According to PBEsol+DMFT, Ni₃CoFe (R3m) (P = 16 GPa) has a max. long-lived d moment (PM state) of 1.568 μB, a largest unscreened (instantaneous) d-shell local moment of 2.268 μB and a quasiparticle mass renormalization of 2.387.
At the r2SCAN+D3(BJ) level, CoAuCl₃ (Cmc2₁) shows a largest local spin magnetic moment μ_spin of 2.544 μB.
At the HSE06 hybrid DFT level, Al₆Cu₃Ru (P3m1) shows a calculated band gap Eg of 0.00 eV.
According to LDA (VWN), Co₄Ti₃ (I4/mmm) has an electronic DOS in a window of about ±0.2 eV centered on the Fermi energy of 1.409 states/eV per atom, a near-EF spin polarization of -56.52 % and a largest local spin magnetic moment μ_spin of 1.342 μB.
According to sX-LDA, zinc sulfide (ZnS) (P6₃/mmc) has a calculated Eg^dir of 2.064 eV. Experiment gives ZnS (sphalerite, F-43m) a band gap of 3.6 eV.
At the DFT (PBEsol) level, Mn5Fe2Co3 (P4/mmm) (remark: doubtful: the average over energy may be far from the value at the Fermi level itself, and can even change the other way) shows an electronic DOS in a window of about ±0.2 eV centered on the Fermi energy of 0.969 states/eV per atom.
At the HSE06+D3 level, Cl (Cmce) shows an electron effective mass of 3.85 m0.
According to DFT (PBEsol), Zn₂HgSnS₄ (I4̄2m) has an average volume per atom of 23.6 Å^3/atom.
According to DFT (PBEsol), Fe₆VNb (P6̄m2) has an electronic DOS in a window of about ±0.2 eV centered on the Fermi energy of 1.390 states/eV per atom, a near-EF spin polarization of -34.95 % and a largest local spin magnetic moment μ_spin of 0.837 μB.
At the PET-OMat-S (machine-learned potential) level, TaGeBi (P4/nmm) shows a compression modulus of 112 GPa.
According to PET-OMat-S (machine-learned potential), HgZnBa₂O₄ (P2/m) has a compression modulus of 46 GPa.
According to r2SCAN meta-GGA, Ga₂In₄N₃As₃ (P3m1) ((0001) biaxial strain, ε = +2.25%) has an average volume per atom of 20.5 Å^3/atom.
According to DFT (PBEsol), ZnCrTi₂ (P4/mmm) has a Debye temperature (elastic) of 367.7 K.
According to PBEsol+D3, Au₂I₄BrCl (Pm) has a ΔHf of -0.30 eV per atom.
According to DFT (PBEsol), Al₅Ni₄Ti (P4/mmm) has a lattice parameter a of 2.857 angstrom, a c-axis length of 15.36 angstrom, a theoretical density of 5.531 g/cm³ and an average nearest-neighbor distance of 2.509 angstrom.
At the WC level, KCaBi (P4/nmm) shows a ΔHf of -0.73 eV per atom.
At the HSE06+D3 level, C₂₇H₂₀OS₂ (P1̄) shows a theoretical density of 1.348 g/cm³, an average nearest-neighbor distance of 1.171 angstrom, a lattice parameter a of 7.920 angstrom, a b-axis length of 11.03 angstrom, a c-axis length of 12.95 angstrom and an average S-site bond length (2 nearest neighbors) of 1.767 angstrom.
At the r2SCAN meta-GGA level, AgAlHfSe4 (I-4) shows a hole effective mass (harmonic mean over directions) of 1.282 m0.
At the PET-OMat-S (machine-learned potential) level, GaCdHf₄N₂ (P6̄m2) shows a frequency of the lowest Γ-point optical mode (negative values denote imaginary frequencies) of 45.56 cm-1.
According to Stillinger-Weber (force field), HgCdSTe (P3m1) has a compression modulus of 48 GPa.
At the WC level, Al₃Co₄Ge (Pmmm) (-1% [001] uniaxial strain) shows an average volume per atom of 11.3 Å^3/atom.
At the B1WC level, potassium peroxide (KO) (Cmce) (+0.75% [100] uniaxial strain) shows a calculated Eg^dir of 3.923 eV.
According to HSE06 hybrid DFT, WP2 (C2/m) (+3.38% shear strain between [010] and [100]) has a calculated band gap Eg of 0.00 eV. In the lab, unstrained WP2 (Cmc21) shows a band gap of 0 eV (a metal, no gap).
At the HSE06@PBE level, Cd₄Se₃Te (Cm) (ε_biax = +2.4% in the (100) plane, all other strains zero) shows a calculated band gap Eg of 1.03 eV.